DFT results

DFT-PBEsol gives ordered Hf0.75Ti0.25S2 (P2) a computed width of the largest electronic gap close to EF of 0.434 eV and a computed energy separation between the highest filled and lowest empty states of 0.434 eV. DFT-PBEsol gives gallium replacing aluminum in D03 AlCu3 (substitution level 1/8) an energy of substitution of 0.33 eV. DFT (LDA) gives CuBa2LiP2(11-20) surface (P-6m2) (6.4 Å thick film) an ionization energy of 3.13 eV. HSE12s gives a (110) surface slab of Zn2ZrMg (~12 Å thick) a work function of 4.35 eV. DFT-PBEsol predicts that Ni3Pt (R-3m) has a polycrystalline longitudinal sound velocity of 5.337 km/s, a transverse wave speed cT in a polycrystalline solid of 2.802 km/s and an elastic Debye temperature θD of 411.5 K. HISS gives arsenic replacing antimony in Sn2Sb2Se5 (P-3m1) (substitution level 1/8) a computed width of the largest electronic gap close to EF of 0.561 eV and a computed energy separation between the highest filled and lowest empty states of 0.561 eV. r²SCAN+rVV10 predicts that the (10-10) surface of Pb4S2SeTe (R-3m) (3.7 Å film) has a surface energy per unit area of 0.56 J/m². r²SCAN+SOC predicts that NbTa6(10-11) surface (R-3) (8.2 Å thick film) has a work function of 3.98 eV. DFT (LDA) gives a neutral vacant cesium site in BaCs2I4 (C2/m) (28-atom cell, μi = μi(pure element)) (remark: doubtful: it includes the strain energy of another functional's geometry) a formation energy E_f of 4.26 eV. BEEF-vdW predicts that the (11-20) surface of MnFeCoNi (P3m1) (7.3 Å film) (remark: doubtful) has a net spin moment of 0.98 μB per atom. Measurements on NaCuZrTe3 (Pnma) find a = 14.34, b = 4.06, c = 10.93 Å (single crystal, 113 K, single-crystal X-ray diffraction, on the paper's own axes). DFT-r2SCAN gives NaCuZrTe3 (Pnma) a lattice parameter along the a axis of 14.65 Å, a unit cell dimension b of 4.111 Å, a lattice constant c of 11.07 Å, a ρ of 5.582 g/cm^3, an average nearest-neighbor distance of 2.807 Å and a minimum atomic pair distance r_min of 2.610 Å. DFT-r2SCAN gives neutral antisite sodium on the iridium sublattice in IrBaNaH6 (F-43m) (72 atoms per supercell) a mean radial shift ⟨Δr⟩ of the defect's first neighbours (negative if inward) of 0.413 Å and a largest displacement of a host atom of 0.413 Å. DFT-PBEsol gives the (100) surface of BaCu2Si (Pmmn) (8.3 Å film) a surface energy per unit area of 0.96 J/m². r²SCAN+D3(BJ) gives Pb3Ba5O8 (I4mm) a me* of 2.30 m_e. DFT-PBEsol gives a neutral vacant oxygen site (site 2 of 6) in Cd3B2O6 (P-1) (44 atoms per supercell) a computed width of the largest electronic gap close to EF of 1.646 eV and a computed energy separation between the highest filled and lowest empty states of 1.646 eV. HSE12 predicts that Bi2SrLi4(10-10) surface (R-3m) (6.9 Å thick film) has a work function of 3.24 eV. DFT-PBEsol predicts that ordered InGaS2.5Se0.5(100) surface (C2) (4.6 Å thick film) has a conduction band minimum below the vacuum level of 5.22 eV. DFT-PBEsol gives Al4Cu (R-3m) a V/N of 15.0 Å³/atom. DFT-PBEsol predicts that wolframite-type ScTaO4 (P2/c) has a V/N of 11.5 Å³/atom. DFT-r2SCAN gives AlRh5Ti4(110) surface (P4/mmm) (4.1 Å thick film) an average nearest-neighbor distance of 2.551 Å, a film thickness (nucleus to nucleus) of 2.148 Å and a minimum atomic pair distance r_min of 2.515 Å. MS-B86bl gives Ta2Cu3 (I4/mmm) a density of states within about 0.4 eV of the Fermi energy of 0.759 states/eV per atom. TM gives La6Sb3As2Te (C2/m) a density of states within about 0.4 eV of the Fermi energy of 0.258 states/eV per atom. DFT-PBEsol gives NiRhGe (F-43m) a computed bandgap energy of 0.00 eV. r²SCAN+rVV10 predicts that a (0001) surface slab of Pb3Ba (~14 Å thick) has a density of states within about 0.2 eV of the Fermi energy of 0.417 states/eV per atom. DFT-PBEsol predicts that the (010) surface of LaAs2 (P21/c) (13.7 Å film) has a surface energy per unit area of 0.81 J/m². r²SCAN+rVV10 predicts that nickel replacing silicon (9-fold site) in Ta5Si3 (Fmmm) (substitution level 1/12) (remark: doubtful) has an energy of substitution of 0.61 eV. PET-OMAD-S (machine-learned potential) predicts that MgZn3W4O16 (C2) has a Voigt–Reuss–Hill shear modulus of 53.48 GPa, a polycrystalline Young's modulus (Hill) of 143.4 GPa, a maximum phonon frequency at Γ (simulation cell) of 883.0 cm-1, a mixing energy relative to ZnWO4 and MgWO4 in the P2/c structure of -0.177 meV atom⁻¹, a Voigt-Reuss-Hill Poisson ratio ν_VRH of 0.341 and a polycrystalline longitudinal sound velocity of 5.377 km/s. DFT-PBEsol predicts that yttrium replacing vanadium in ilmenite-type VCuO3 (R-3) (substitution level 1/8) has an energy of substitution of -0.80 eV. DFT-PBEsol gives AlRh2Mg(110) surface (P4/mmm) (4.2 Å thick film) a surface energy per unit area of 2.08 J/m². DFT (LDA) predicts that SnBi12O20 (I23) (remark: doubtful: it includes the strain energy of another functional's geometry) has a formation energy per atom of -1.55 eV/atom. DFT-r2SCAN gives silver replacing cadmium (next to 3 S and 1 Te) in Zn4Cd2S3Te3 (P3m1) (substitution level 1/8) a computed energy separation between the highest filled and lowest empty states of 0.000 eV. vdW-DF predicts that the (0001) surface of Sc3Ga (P63/mmc) (9.8 Å film) has a work function of 3.09 eV.